rhombohedral BaMg2Zn in R3m, rhombohedral
functional: SCAN
remark: doubtful: it includes the strain energy of another functional's geometry
ΔE_f: -0.08 eV atom⁻¹

rhombohedral NaLiTiTeO6 in R3, rhombohedral
functional: AM05+U
mean high-frequency relative permittivity: 3.754
zero-frequency electronic refractive index (directional average): 1.938
signed birefringence (n_ε − n_ω): -0.360

monoclinic InSbTeSSe in Pm, monoclinic
functional: sX-LDA
V/N: 29.6 Å^3/atom

rhombohedral RbInO2 in R-3m, rhombohedral, -1.5% axial strain in the [0001] direction
functional: BEEF-vdW
elastic strain energy: 1.761 meV atom⁻¹
σ (uniaxial, tension positive): -2.103 GPa

cubic Pt2CuIn in Fm-3m, cubic
functional: PET-OMat-S (machine-learned potential)
lowest zone-center optical phonon frequency (negative if imaginary): 81.56 1/cm

hexagonal YIr in P63/mmc, hexagonal
functional: r2SCAN
V/N: 22.9 Å^3/atom
experimental value: YIr (Pm-3m): volume 19.65 Å³/atom (diffraction)

orthorhombic ZrNbWPd in Immm, orthorhombic, -2% axial strain in the [010] direction
functional: HSEsol
density of electronic states g(E) within roughly 0.2 eV on either side of the Fermi level: 0.545 states/eV per atom
elastic strain energy: 3.731 meV atom⁻¹
σ (uniaxial, tension positive): -3.468 GPa

monoclinic ordered Cd2Sn0.5Ge0.5O4 in C2/m, monoclinic, +1% (010) biaxial strain
functional: r2SCAN
lowest zone-center optical phonon frequency (negative if imaginary): 59.59 1/cm

hexagonal ordered In0.25Al0.75Se in P63mc, hexagonal
functional: PET-MAD-S 1.6+D3(BJ) (machine-learned potential)
remark: without LO-TO splitting
ω_max(Γ): 440 1/cm

tetragonal Ba2CaScSb2 in P-4m2, tetragonal
functional: HSE12s
V/N: 35.2 Å^3/atom

orthorhombic InGa2Ge in Pmmm, orthorhombic
functional: PBEsol
remark: without LO-TO splitting
ω_max(Γ): 158 1/cm

MAX-phase niobium germanium carbide
functional: TPSS
V/N: 14.5 Å^3/atom

Ti2MoC in C2/m
functional: PBEsol
ν_H: 0.409
polycrystalline longitudinal sound velocity: 6.187 km/s
speed of sound (shear waves, polycrystal): 2.423 km/s
Debye temperature from elastic wave velocities: 348.5 K

rhombohedral SnZn4Se4Te in R3m, rhombohedral
functional: N12
calculated E_gap: 0.63 eV

tetragonal ordered Hf0.2Zr0.8 in I4/m, tetragonal
functional: r2SCAN
D_calc: 7.792 g/cc
avg. NN distance r_NN: 3.180 Å
a-axis lattice constant: 7.155 Å
c lattice constant: 4.524 Å
average of the 12 shortest interatomic distances from the Hf site: 3.193 Å

MgBePb2As4 in I-4
functional: r2SCAN
V/N: 26.1 Å^3/atom